Formula  Symmetry  Case  Method  Remark  Computed direct band gap [eV]  observed
zinc-blende GaAs  F-43m  at 3 GPa  DFT (PBEsol)  -  0.712  GaAs (zincblende, F-43m) at ambient pressure: band gap 1.43 eV
zinc blende CdSe  -  +0.8% biaxial strain parallel to (001)  rSCAN  -  0.977  unstrained CdSe (zincblende, F-43m): band gap 1.7 eV (300 K)
ScAlN2  P4/mmm  +1.2% uniaxial strain along [110]  GW (G₀W₀@PBE)  -  1.716  -
rock-salt SrS  Fm-3m  -  GLLB-SC  -  5.266  smallest direct gap 4.83 eV (NaCl type, single crystal, 2 K, direct gap at X point)
zinc blende GaP  -  under biaxial strain of +1.6% in the (001) plane, other dimensions fixed  HSE06@PBE  -  2.419  unstrained GaP (F-43m): smallest direct gap 2.77 eV (E0 transition)
antifluorite Na₂Se  -  +1% biaxial strain parallel to (111)  RPBE  -  2.060  -
BN  #187  -4.5% biaxial strain parallel to (0001)  r2SCAN meta-GGA  -  5.521  BN (hexagonal (layered), P63/mmc): smallest direct gap 6.42 eV (film, 300 K, photocurrent excitation spectroscopy)
ordered ZnS₀.₅Te₀.₅  #115  -  HSE06@PBE  -  1.823  -
CsO₃Cl  #160  -  HSE06 hybrid DFT  -  7.002  -
galena (PbS)  Fm-3m  -  GW (G₀W₀@PBE)  -  0.620  smallest direct gap 0.41 eV (rocksalt, 300 K)
rock salt SrO  -  9 GPa  DFT (PBE)  -  3.258  SrO (NaCl structure, Fm-3m) at ambient pressure: smallest direct gap 5.79 eV (2 K, at X)
AlBAs₂  #115  -  GW (G₀W₀@PBE)  -  1.331  -
rock salt SrTe  -  -1.2% biaxial strain parallel to (110)  DFT (PBEsol)  -  2.204  unstrained SrTe (Fm-3m): smallest direct gap 3.6 eV (optical spectroscopy)
AlB₂N₂P  #156  -  HSE03  -  2.211  -
InPS₄  #82  -  HSE06@PBE  -  3.545  band gap 3.44 eV
GaSrGeH  #156  in the BaGaGeH lattice  DFT (PBEsol)  doubtful: the gap is so narrow that the bands may be crossed or inverted  0.066  -
alpha-GeTe  -  +1% biaxial strain parallel to (0001)  PW91  -  0.757  -
HgAl2S4  Fd-3m  -  r2SCAN meta-GGA  -  1.776  -
Li3Bi  Fm-3m  on the lattice of Li3Sb  HSE06@PBE  -  2.059  -
ordered Cd₀.₅Zn₀.₅Se  #156  in the MgZnSe₂ lattice  HSE03  -  1.737  unstrained Cd0.5Zn0.5Se (alloy, F-43m): band gap 2.1 eV (experimental value quoted from Adachi's 2009 compilation)
ordered GaP₀.₇₅As₀.₂₅  #115  -  HSE06@PBE  -  2.204  -
beta-cristobalite SiO₂  #122  -4.5% biaxial strain parallel to (110)  GW (G₀W₀@LDA)  -  9.445  unstrained SiO2 (P42/mnm): optical gap 8.75 eV (single crystal, 290 K, optical absorption threshold)
zinc-blende CdTe  F-43m  at 4 GPa  DFT (PBEsol)  -  0.881  CdTe (zincblende, F-43m) at ambient pressure: band gap 1.56 eV (300 K)
CuAu-ordered GaAs₀.₅P₀.₅  -  -  PBE0  -  2.684  GaAs0.5P0.5 (alloy, F-43m): smallest direct gap 2.04 eV (polycrystal, 1e+17 carriers per cm³, 300 K, electroreflectance)